Computed values

[AM05] TiGeSi in F222, no. 22, (110) facet, film 4.3 angstroms in thickness: theoretical Eg = 0.00 eV
[DFT-PBE] ScInN2 in P4/mmm, (110) surface, 4.6 Å film (remark: doubtful: it includes the strain energy of another functional's geometry): surface energy σ = 0.88 J/m²
[DFT-PBE] Ga3NO3 in R-3m, no. 166, neutral gallium vacancy (V_Ga) (next to 6 O), 28-atom host supercell (remark: doubtful): net μ_spin per cell = 0.250 μ_B, maximum site-projected spin moment = 0.060 μ_B
[PBE+D3(BJ)] SnSiGe2 in R3m, no. 160 (remark: doubtful): DOS near EF (about ±0.2 eV) = 0.047 states/eV per atom
[r2SCAN+rVV10] niobium(IV) sulfide in R-3m, no. 166, two-dimensional (2D) nanosheet, 3 ML: workfunction = 5.45 eV
[DFT (r2SCAN)] cadmium(II) selenide, (110) surface slab, thickness of about 9 Å, with substitution of the outermost Se by Te: theoretical Eg = 1.64 eV
[DFT (r2SCAN)] zinc-blende indium mononitride, neutral nitrogen vacancy (V_N), 32-atom simulation cell, N-rich chemical potentials: formation energy = 1.76 eV
[TPSS] Cd3SSe2 in Immm, (001) surface, 17.7 Å film: theoretical Eg = 0.00 eV
[HSE06@PBE] GeSi3 in Pmn21, (110) surface, 10.4 Å film, hydrogen-capped: theoretical direct gap Eg,dir = 2.201 eV
[DFT-PBEsol] Co2HfSi2 in I4/mmm, no. 139, nickel incorporated on the cobalt sublattice (Ni_Co), 1-in-10 replacement: DOS near EF (about ±0.4 eV) = 0.568 states/eV per atom
[DFT-PBEsol] BeHg2Zn in P21, (001) surface, 6.3 Å film: DOS near EF (about ±0.2 eV) = 0.476 states/eV per atom
[SCAN] SnSi2Ge3C6 in Cm: average electron effective mass = 0.31 m_e
[DFT-PBE] Si2CGe in R3m, no. 160, (11-20) facet, film 5.2 angstroms in thickness: DOS near EF (about ±0.2 eV) = 0.330 states/eV per atom
[PET-MAD-S 1.6 (machine-learned potential)] TiVWMoS8 in Pmm2, no. 25 (remark: doubtful: it includes the strain energy of another functional's geometry): alloy formation enthalpy from the Pmm2 parent compounds V2WMoS8 and Ti2WMoS8 = 4.159 meV per atom
[rev-vdW-DF2] AgPb4O4Cl in P4/n, no. 85, two-dimensional (2D) nanosheet, 2 ML: theoretical direct gap Eg,dir = 2.572 eV
[DFT (r2SCAN)] hexagonal tungsten mononitride in P-6m2, no. 187, (11-20) facet, film 10.0 angstroms in thickness: workfunction = 4.46 eV; vs experiment: WN (phase not stated): work function = 5 eV (capacitor top electrode material)
[DFT-PBEsol] PtNiSi2 in Pmc2_1, no. 26, (010) facet, film 11.6 angstroms in thickness: workfunction = 4.78 eV
[DFT-PBE] InGaAsSb in R3m, (11-20) surface, 8.8 Å film: electron affinity = 4.00 eV
[DFT-PBEsol] Y3BiO4Se2 in Amm2, no. 38: cell volume per atom = 17.4 Å³/atom
[SevenNet-l3i5 (machine-learned potential)] L21 Ru2FeSn: cell volume per atom = 14.8 Å³/atom; vs experiment: volume = 14.91 Å³/atom (diffraction)
[DFT (r2SCAN)] Cr3Fe in Fm-3m, no. 225 (remark: not the ground state): magnetic moment = 0.57 μB/atom
[MACE-MPA-0 (machine-learned potential)] MnPd4Zn in P21/m (remark: not the ground state): lowest zone-center optical phonon frequency (negative if imaginary) = 57.12 1/cm
[DFT-PBE] WGe2SiO8 in Cmm2, no. 35, neutral oxygen vacancy (V_O) (site 3 of 4), 24-atom supercell, referenced to the pure elements (remark: doubtful: it includes the strain energy of another functional's geometry): formation energy = 4.40 eV
[MACE-MPA-0 (machine-learned potential)] niobium(II) oxide in Pm-3m, no. 221: E_form = -2.08 eV/atom; vs experiment: formation enthalpy = -405.8 kJ/mol (298 K)